PBEsol predicts that the (11-20) surface of In2Al3P2As3 [R3m] (8.1 Å film) has a VBM depth below vacuum of 5.3 eV. PET-OMAD-S (machine-learned potential) gives the (10-10) facet of alpha-disodium disulfide (d_slab = 4.4 Å) an E_surf of 0.4 J m-2. BLYP predicts that the (11-20) facet of GeSiCSn [R3m, No. 160] (d_slab = 5.6 Å) has an electronic DOS in a window of about ±0.2 eV centered on the Fermi energy of 0.449 states/eV per atom. bond-order (force field) gives CdZnTe2 [P3m1, No. 156] a volume per atom of 31 Å³/atom. PBE gives a neutral In-on-Sc antisite in ScCu2InO4 [P2/m] (32-atom cell) an average nearest-neighbor outward relaxation at the defect site of 0.056 Å and a largest displacement of a host atom of 0.062 Å. PBE+D3(BJ) predicts that a sheet of MoSSe [P-3m1] (3 layers) (remark: doubtful) has a conduction band minimum below the vacuum level of 4.6 eV. r2SCAN gives the (11-20) facet of SrMn2P2 [P-3m1, No. 164] (d_slab = 3.8 Å) a magnetization M of 1.4 Bohr magnetons per atom. PBEsol gives a La atom occupying a Ca lattice site in orthorhombic calcium dihydride (1 out of 8) (remark: doubtful) a total magnetization of the cell of 0.495 μB and a maximum spin magnetic moment on a single atom of 0.052 μB. WC gives SnGeO4 [I-4m2, No. 119] a calculated Eg of 0.9 eV. r2SCAN predicts that the (11-20) surface of LiSbO3 [R-3] (5.2 Å film) has a conduction band minimum below the vacuum level of 4.7 eV. r2SCAN gives Y4BiSb3 [Pm-3m, No. 221] a GH of 39.46 GPa, a Hill-averaged Young's modulus of 97.77 GPa, a ΔE_mix vs. Fm-3m YBi and Fm-3m YSb of 2.945 meV/atom, a Poisson's ratio from the Hill-averaged bulk and shear moduli of 0.239, a polycrystalline P-wave velocity of 4.250 km s⁻¹ and an aggregate shear-wave velocity VS of 2.489 km s⁻¹. PBE0@PBE gives WSSe [R3m, No. 160] a calculated Eg of 1.9 eV. As measured, WSSe (R3m) has an optical gap of 1.84 eV (film, 1 layer, photoluminescence band centre).